Computed values

Compound	Symmetry	Theory	Result	measured
Dy3NTe3	#14	r2SCAN+rVV10	average volume per atom 28 Å³ per atom	-
CsK2Au3Sb2	#166	r2SCAN+rVV10	magnetization M 0.0 μB/atom	-
Sc3Bi2Se	Fddd	r2SCAN+rVV10	bulk modulus B0 72 GPa	-
laitakarite (Bi4Se3)	-	r2SCAN+rVV10	average volume per atom 31 Å³ per atom	volume = 30.08 Å³/atom (diffraction)